formula	symmetry	system	functional	remark	calculated smallest valence-to-conduction band gap at the same k-point [eV]	observed
NaCl-type SSn	-	-	DFT (PBEsol)	doubtful: the gap is so narrow that the bands may be crossed or inverted	0.087	SSn (alpha-SSn, orthorhombic Pnma): smallest direct gap 1.39 eV (single crystal, 27 K, spectroscopic ellipsometry)
ZrSi3O8	Cmmm	-	DFT (PBE)	-	2.968	-
Ba3In2O6	I4/mmm, tetragonal	-	DFT-LDA	-	1.474	-
Al3As5Ga3Sb	P3m1, trigonal	biaxial ε∥ = +2%, (0001) plane	HSE06 hybrid DFT	-	0.563	-
Pb3GeSSe2Te	-	sheet, +0.75% uniaxial strain along a shortest lattice vector	DFT (PBEsol)	-	1.077	-
baddeleyite O2Ti	-	4 GPa	HSE06 hybrid DFT	-	3.826	O2Ti (anatase, I41/amd) at ambient pressure: smallest direct gap 3.98 eV (experiment quoted from earlier work)
theta-Al2O3	C2/m	+0.5% biaxial strain in the (001) plane	DFT-LDA	-	4.558	unstrained Al2O3 (α, R-3c): band gap 8.8 eV (direct)
ordered SrZr0.5Ti0.5O3	I4/m, tetragonal	+1% strain along the [001] axis, no transverse cell relaxation	HSE03	-	3.922	-
ordered In0.75Ga0.25N	Cm, monoclinic	biaxial ε∥ = +2.4%, (100) plane	DFT (PBEsol)	doubtful: the gap is so narrow that the bands may be crossed or inverted	0.036	-
CaIn2Se4	I-4, tetragonal	-	DFT (PBE)	-	1.753	-
ordered CsCdCl1.5Br1.5	Pmm2, orthorhombic	-	HSE06@PBE	-	2.169	-
Sc2GaAlO6	R3	-	r2SCANh	-	6.015	-
BN	-	sheet, in-plane strain: +1.6%, biaxial	HSE06 hybrid DFT	-	5.992	-
ordered BiSbSe0.5STe1.5	-	sheet	HSEsol	-	1.184	-
1T-Se2Sn	P-3m1, trigonal	+3% [1-100] uniaxial strain	GW (G0W0@PBE)	-	0.935	unstrained Se2Sn (CdI2 type, P-3m1): smallest direct gap 1.97 eV (single crystal, 77 K, allowed direct transitions, optical absorption edge)
Ge4HfN8Si	R3m, rhombohedral	biaxial ε∥ = -1.6%, (10-10) plane	HSE06@PBE	-	3.254	-
Si2CO6	C2	-0.5% biaxial strain in the (001) plane	PBE0@PBE	-	9.457	-
BrCaCsI2	Pmmm, orthorhombic	biaxial ε∥ = -2%, (001) plane	r2SCAN meta-GGA	-	4.389	-
Li2HfMoO6	C2	-2.4% biaxial strain in the (010) plane	r2SCAN meta-GGA	-	2.904	-
Be3CdO4	I-42m, tetragonal	-	r2SCAN meta-GGA	-	3.755	-
CGe	-	sheet	revPBE+D3(BJ)	-	2.170	-
ordered SnS1.5Se0.5	P3m1, trigonal	shear strain of +1.5% between the [11-20] and [1-100] directions	HSE06@PBE	-	1.740	-
CsLiO	Cmcm, orthorhombic	-	rSCAN	-	1.954	-
MgSiO3	C2/m	+4.5% biaxial strain in the (001) plane	HSE06@PBE	-	5.984	unstrained MgSiO3 (enstatite, Pbca): band gap 8.8 eV (300 K, normal-incidence specular reflectance)
CaSrHf2O6	P4/mmm	at 2.5 GPa	HSE06@PBE	-	5.920	-
calcite-type CMgO3	-	-	PBE+D3	-	5.672	-
La3N3O4Ti2	I-4m2, tetragonal	+2% [110] uniaxial strain	LAK	-	1.566	-
ordered Ge0.75Si0.25	P3m1, trigonal	-	DFT-LDA	doubtful: the gap is so narrow that the bands may be crossed or inverted	0.081	-
LaO6Sc2Y	P3m1, trigonal	-	DFT (PBE)	-	3.665	-
GeO6Si2	C2, monoclinic	-	r2SCAN meta-GGA	-	5.378	-
ordered W0.25Mo0.75Te2	Pmm2, orthorhombic	biaxial ε∥ = -0.8%, (010) plane	HSE06@PBE	-	1.262	-
4H-SiC	P63mc	+2.4% biaxial strain in the (0001) plane	DFT (PBE)	-	3.272	unstrained SiC (cubic, F-43m): smallest direct gap 6.0 eV (300 K)